* monoclinic AlTaO4 (aluminum orthotantalate) in C2/m, -3.6% biaxial strain in the (001) plane: PBEsol volume 11.2 Å³/atom; vs experimental value: unstrained AlTaO4 (C2/m): volume = 11.73 Å³/atom (diffraction)
* rhombohedral CCrNRu in R3m, at 5 GPa: CHGNet 0.3.0 (machine-learned potential) (remark: doubtful: it relaxed to a cell whose proportions differ from the given one's by over 8%) volume 9.4 Å³/atom
* orthorhombic Co2CuNi in Pmm2: r2SCAN volume 10.9 Å³/atom
* hexagonal SiP2O7 (silicon diphosphate) in P6_3/m: PBE+D3 volume 11.9 Å³/atom; vs experimental value: SiP2O7 (P21/c): volume = 10.88 Å³/atom (diffraction)
* hcp iridium: GFN1-xTB (tight binding) volume 15.4 Å³/atom; vs experimental value: Ir (Fm-3m): volume = 14.15 Å³/atom (diffraction)
* monoclinic PtSi4Ti3 in Pm, +1% uniaxial strain along [001]: PBEsol volume 14.5 Å³/atom
* tetragonal AlTa in P4/mmm: r2SCAN volume 16.6 Å³/atom
* Ti2NbVN4 in Pmmm: r2SCAN volume 9.6 Å³/atom
* CsReS4 in I41/amd: PBEsol volume 32.6 Å³/atom
* cubic TiO2 (titanium(IV) oxide) in Fd-3m, -2.25% biaxial strain in the (110) plane: RPBE volume 24.8 Å³/atom; vs experimental value: unstrained TiO2 (P42/mnm): volume = 10.39 Å³/atom (diffraction)
* HfMoN2 in P-3m1: r2SCAN volume 10.9 Å³/atom
* orthorhombic PtSiTi in Pnma, -1.5% biaxial strain in the (001) plane: PET-MAD-S 1.6 (machine-learned potential) volume 14.5 Å³/atom
* ferroelectric LiTaO3 in R3c, -1.2% biaxial strain in the (11-20) plane: PBEsol volume 10.3 Å³/atom; vs experimental value: unstrained LiTaO3 (R3c): volume = 10.56 Å³/atom (diffraction)
* L10 PdNi in P4/mmm: EAM (force field) volume 13.1 Å³/atom
* tetragonal MoO6Te in P4/mmm, at 20 GPa: PBE volume 12.6 Å³/atom
* sphalerite-type cadmium(II) selenide, +3% uniaxial strain along [001]: revPBE+D3(BJ) volume 28.4 Å³/atom; vs experimental value: unstrained CdSe (P63mc): volume = 28.05 Å³/atom (diffraction)